1. Au in Fm-3m: PBEsol near-Fermi-level density of states (DOS, window half-width ≈ 0.2 eV) 0.277 states/eV per atom, average vF 13.72 10⁵ m/s
2. O6 Pb2 Re1 Zn1 in Fm-3m, at the lattice parameters of Ba2ZnReO6: PBE magnetic moment per atom 0.07 Bohr magnetons per atom
3. Au3 Cl6 Li2 in C2/m: PBE (remark: doubtful: the average over energy may be far from the value at the Fermi level itself, and can even change the other way) near-Fermi-level density of states (DOS, window half-width ≈ 0.4 eV) 0.368 states/eV per atom
4. cubic Laves phase LuAl2 in Fd-3m: r2SCAN density 6.645 g/cm3, mean NN distance 2.881 Å, a 7.706 Å, mean bond length between the Lu site and its 16 nearest neighbours 3.230 Å; vs experiment: density 6.552 g/cm³ (X-ray density), a = 7.742 Å (powder XRD)
5. As2 Ga6 P3 Sb1 in P3m1: PBE mean atomic volume 23.2 Å³ per atom
6. LaFeLu2O6 in Amm2: PW91 magnetic moment per atom 0.50 Bohr magnetons per atom
7. Hg1 Pb1 S2 in R-3m: MACE-MPA-0 (machine-learned potential) mean atomic volume 23.9 Å³ per atom
8. Al1 Fe1 O3 in R32, at 4 GPa: HSE06 magnetic moment per atom 0.00 Bohr magnetons per atom; vs experiment: Al1 Fe1 O3 (orthorhombic, Pna21) at ambient pressure: saturation moment per atom 0.08 μB (powder, approximate, spontaneous magnetization per Fe)